epsilon-TeI4, geometry optimized at the r²SCAN+rVV10 level | LC-ωPBE | calculated band-gap energy 6.36 eV
yttrium gallium garnet (Y3Ga5O12), r2SCAN-optimized structure | r2SCAN0 | calculated band-gap energy 6.50 eV [lab value: optical gap 5.93 eV (8 K, host exciton peak)]
ZrI3 (Pmmn) | HSE06, corrected for spin-orbit coupling | calculated band-gap energy 1.14 eV
CeRhAs (Pnma) | optB88-vdW | calculated band-gap energy 0.00 eV